Experiment gives Ge3N4 (Fd-3m) a bulk modulus of 322 GPa (laser ultrasonics). At the SevenNet-l3i5 (machine-learned potential) level, γ-Ge3N4 shows a bulk modulus of 217 GPa.
At the PBE level, ordered InP0.5As0.5 (I-42d) shows a bulk modulus of 54 GPa.
According to MACE-MPA-0 (machine-learned potential), ZrTiGe2 (Pmma) (remark: doubtful) has a bulk modulus of 132 GPa.
According to SevenNet-0 (machine-learned potential), CoCu (P63/mmc) has a bulk modulus of 149 GPa.
In experiments on SrTiO3 (Pm-3m), the bulk modulus is 183 GPa (cubic, polycrystal, 293 K, isotropic average from single-crystal data). At the MACE-MPA-0 (machine-learned potential) level, tausonite (SrTiO3) (started as Pmmm) shows a bulk modulus of 174 GPa.
Experimentally, CdO (Fm-3m) has a bulk modulus of 148 GPa (monteponite, isothermal). At the PBE level, CdO (Fm-3m) shows a bulk modulus of 127 GPa.
According to PET-OMat-S (machine-learned potential), Fe2Co7Pt (P3m1) has a bulk modulus of 160 GPa.
At the SevenNet-0 (machine-learned potential) level, ordered Cd0.25Hg0.25Zn0.5S (P3m1) shows a bulk modulus of 56 GPa.
According to PET-OMat-S (machine-learned potential), RbSn2PCl6 (P4/mmm) has a bulk modulus of 25 GPa.
According to PET-OMat-S (machine-learned potential), ilmenite-type MgSnO3 (R-3) has a bulk modulus of 139 GPa.
According to LDA, Al3As2Sb (P3m1) has a bulk modulus of 67 GPa.
At the MACE-MPA-0+D3(BJ) (machine-learned potential) level, ordered GaTe0.25Se0.5S0.25 (P3m1) shows a bulk modulus of 31 GPa.